{"compound": "Cs5KBi2", "space_group": "P-6m2", "method": "HSE06", "calculated largest eigenvalue gap in the neighborhood of the Fermi level [eV]": 0.228, "calculated occupied-unoccupied gap [eV]": 0.228}
{"compound": "Cl4MoOTl", "space_group": "C2, no. 5", "system": "ultrathin sheet, 1L", "method": "MS-PBEl", "ionization energy [eV]": 6.33}
{"compound": "CrMoN4Ta2 (11-20)", "space_group": "P-6m2, no. 187", "system": "5.7 Å thick layer", "method": "PBEsol", "remark": "doubtful: the result may have an error that comes from the set-up or the analysis", "largest local magnetic moment (spin contribution) [μ_B]": 2.230}
{"compound": "CdNa2STe", "space_group": "P3m1, no. 156", "method": "PET-OMat-S (machine-learned potential)", "lowest zone-center optical phonon frequency (negative if imaginary) [cm⁻¹]": 70.58}
{"compound": "ordered Sn0.8Ge0.2S0.2Se1.8", "space_group": "Cm, no. 8", "system": "ultrathin sheet, 2-layer", "method": "optPBE-vdW", "remark": "doubtful", "EA [eV]": 5.58}
{"compound": "ordered Cd0.25Hg0.75S0.5Te0.5 (11-20)", "space_group": "R3m, no. 160", "system": "6.6 Å thick layer", "method": "HSE06", "remark": "doubtful: it includes the strain energy of another functional's geometry", "E_surf [J/m^2]": 0.15}
{"compound": "InLaOSe2", "space_group": "P4/nmm, no. 129", "method": "r²SCAN", "volume [Å^3/atom]": 23.0}
{"compound": "ScTiPd2", "space_group": "P4/mmm", "system": "neutral Ti-on-Sc antisite, 32-atom cell, from the pure elements", "method": "PET-MAD-S 1.6 (machine-learned potential)", "E_f [eV]": 1.05}
{"compound": "ordered Ga0.8Al0.2Sb (100)", "space_group": "I-4m2, no. 119", "system": "6.5 Å thick layer", "method": "HSE06", "E_surf [J/m^2]": 0.58}
{"compound": "ordered K2.5Rb0.5AuBr2", "space_group": "C2, no. 5", "method": "r²SCAN", "θ_D^el [K]": 141.5}
{"compound": "Au4Ti", "space_group": "I4/m, no. 87", "method": "LDA", "remark": "doubtful: the average over energy may be far from the value at the Fermi level itself, and can even change the other way", "density of electronic states g(E) within roughly 0.4 eV on either side of the Fermi level [states/eV per atom]": 0.773}
{"compound": "GePrRu (100)", "space_group": "P4/nmm, no. 129", "system": "4.2 Å thick layer", "method": "PBEsol+SOC", "E_surf [J/m^2]": 1.37}
{"compound": "wurtzite-stannite copper zinc germanium sulfide", "space_group": "Pmn21, no. 31", "system": "S-site Se (site 2 of 3), substituted fraction x = 1/16", "method": "HSE06", "calculated largest eigenvalue gap in the neighborhood of the Fermi level [eV]": 1.735, "calculated occupied-unoccupied gap [eV]": 1.735, "measured": "undoped Cu2ZnGeS4 (orthorhombic, Pmn21): band gap 2.1 eV"}
{"compound": "β-tellurium trioxide", "system": "Te-site Ir, substituted fraction x = 1/8", "method": "evGW0@r2SCAN", "calculated largest eigenvalue gap in the neighborhood of the Fermi level [eV]": 2.047, "calculated occupied-unoccupied gap [eV]": 2.047, "measured": "undoped TeO3 (VF3-type rhombohedral (phase I, beta-TeO3), R-3c): band gap 3.25 eV (powder)"}
{"compound": "Ag3Sb", "space_group": "Pmmn, no. 59", "method": "PET-OMat-S (machine-learned potential)", "volume [Å^3/atom]": 19.8, "measured": "volume 19.03 Å³/atom (diffraction)"}
{"compound": "breathing pyrochlore Cr4CuGaS8", "method": "HSE06", "remark": "not the ground state", "calculated largest eigenvalue gap in the neighborhood of the Fermi level [eV]": 0.887, "calculated occupied-unoccupied gap [eV]": 0.887, "largest local magnetic moment (spin contribution) [μ_B]": 2.963, "measured": "ordered moment 2.47 μB (for Cr, 2 K, powder neutron diffraction)"}
{"compound": "BiSc2Sn3", "space_group": "I41/amd, no. 141", "method": "r²SCAN", "lattice constant a [Å]": 4.308, "unit-cell parameter c [Å]": 31.93}
{"compound": "F5MnRb2", "space_group": "P4/mmm, no. 123", "method": "LDA+U", "remark": "not the ground state", "largest local magnetic moment (spin contribution) [μ_B]": 3.732, "measured": "ordered moment 3.3 μB (for Mn, give or take 0.1, by neutron diffraction, on a powder)"}
{"compound": "SbTeY2", "space_group": "R-3m, no. 166", "system": "neutral Sb vacancy, pure-element reservoirs, 28-atom supercell", "method": "r²SCAN", "E_f [eV]": 3.92}
{"compound": "AsGa2N", "space_group": "Pm, no. 6", "system": "neutral As vacancy (site 3 of 3), 24 atoms/cell", "method": "PBEsol", "density of electronic states g(E) within roughly 0.4 eV on either side of the Fermi level [states/eV per atom]": 0.167}
{"compound": "ordered K0.5Na0.5TlO (010)", "space_group": "Cm, no. 8", "system": "3.5 Å thick layer", "method": "HSE06", "avg. NN distance r_NN [Å]": 2.233, "z_max − z_min of the slab's atomic positions [Å]": 4.844, "minimum nearest-neighbour distance [Å]": 2.181}
{"compound": "β-gallium selenide", "space_group": "P63/mmc, no. 194", "system": "Se-site Ge, substituted fraction x = 1/16", "method": "HSE06", "calculated occupied-unoccupied gap [eV]": 0.784}
{"compound": "CoSSe", "space_group": "P3m1, no. 156", "method": "r2SCAN+rVV10", "volume [Å^3/atom]": 16.5}
{"compound": "Ca3In3Pt2", "space_group": "P31m, no. 157", "system": "Pt-site Ir, substituted fraction x = 1/6", "method": "LDA", "density of electronic states g(E) within roughly 0.4 eV on either side of the Fermi level [states/eV per atom]": 0.558}
{"compound": "PdS2V", "space_group": "P-6m2, no. 187", "method": "TM", "remark": "doubtful: it includes the strain energy of another functional's geometry", "enthalpy of formation [eV atom⁻¹]": -0.76}
{"compound": "MgPd4Sn2 (0001)", "space_group": "R-3m, no. 166", "system": "14.5 Å thick layer", "method": "HSE06", "calculated E_gap [eV]": 0.00}
{"compound": "As4CoFeRh2", "space_group": "Cc, no. 9", "method": "PBEsol", "density of electronic states g(E) within roughly 0.4 eV on either side of the Fermi level [states/eV per atom]": 0.470, "enthalpy of mixing ΔH_mix from the Pmn21 end members CoRhAs2 and FeRhAs2 [meV/atom]": -6.455}
{"compound": "In2STe4", "space_group": "C2/m, no. 12", "method": "r2SCAN+D3(BJ)", "hole effective mass (harmonic mean over directions) [mₑ]": 0.312}
{"compound": "rock-salt manganese mononitride", "method": "SCAN+rVV10", "remark": "not the ground state", "density of electronic states g(E) within roughly 0.4 eV on either side of the Fermi level [states/eV per atom]": 0.399, "degree of spin polarisation around E_F [%]": 40.39, "largest local magnetic moment (spin contribution) [μ_B]": 3.578, "measured": "MnN (θ, tetragonally distorted rocksalt, I4/mmm): ordered moment 3.3 μB (for Mn, 298 K, neutron powder diffraction)"}
{"compound": "Bi3Ga3InP", "space_group": "Amm2, no. 38", "method": "r²SCAN", "calculated E_gap [eV]": 0.00}
{"compound": "Al2As5BGa2 (11-20)", "space_group": "R3m, no. 160", "system": "7.8 Å thick layer", "method": "OFR2", "EA [eV]": 4.09}
{"compound": "rubidium tin trichloride (RbSnCl3)", "space_group": "P21/m, no. 11", "system": "(100) surface, 10.9 Å thick layer", "method": "LDA", "EA [eV]": 3.04}